Computed values

## TiGeO$_{4}$ (No. 113)
PBE results
volume: 10.2 Å^3/atom

## ScBi2FeO6 (R3)
revPBE results
remark: not the ground state
computed VBM–CBM gap: 0.95 eV

## ZnSnPAs (No. 24)
PBE+D3 results
computed minimum direct band gap: 0.196 eV

## NbMoSe$_{3}$Te (No. 156)
vdW-DF-cx results
enthalpy of formation: -0.65 eV atom⁻¹

## orthorhombic BiMnO$_{3}$
r2SCAN results
largest atomic spin magnetic moment: 3.800 μ_B
measured: BiMnO3 (monoclinic perovskite, C2): ordered moment 3.2 μB (for Mn, 20 K, neutron powder diffraction)

## NaMnAs (P4/nmm)
PET-OMat-S (machine-learned potential) results
volume: 18.6 Å^3/atom
measured: volume 20.87 Å³/atom (diffraction)

## SnSiO$_{4}$ (No. 113)
CHGNet 0.3.0 (machine-learned potential) results
volume: 10.1 Å^3/atom

## monoclinic K$_{2}$SnBr$_{6}$, -0.5% biaxial strain in the (001) plane
PBEsol results
volume: 32.4 Å^3/atom

## TaCu (No. 166)
LDA results
remark: doubtful: it includes the strain energy of another functional's geometry
enthalpy of formation: 0.30 eV atom⁻¹

## alpha-Ta2C (P-3m1), +2.4% biaxial strain in the (0001) plane
PET-MAD-S 1.6 (machine-learned potential) results
volume: 14.3 Å^3/atom
measured: unstrained Ta2C (P-3m1): volume 13.77 Å³/atom (293 K, diffraction)

## AgPbAs (No. 131), at 6 GPa
AM05 results
computed VBM–CBM gap: 0.00 eV

## BiVC2 (P63mc)
PET-OMAD-S+D3(BJ) (machine-learned potential) results
remark: doubtful: it relaxed to a cell whose proportions differ from the given one's by over 8%
volume: 15.5 Å^3/atom

## Fe$_{2}$PtNi (No. 65), +1.5% biaxial strain in the (010) plane
PBEsol results
volume: 12.4 Å^3/atom

## B2 TiAu (No. 221)
EAM (force field) results
bulk modulus K: 132 GPa

## Ni6BSn2 (P-62m)
r2SCAN results
volume: 12.3 Å^3/atom

## InAlN$_{2}$ (No. 156), at 3 GPa
PBE results
ΔV/V$_{0}$: -1.879 %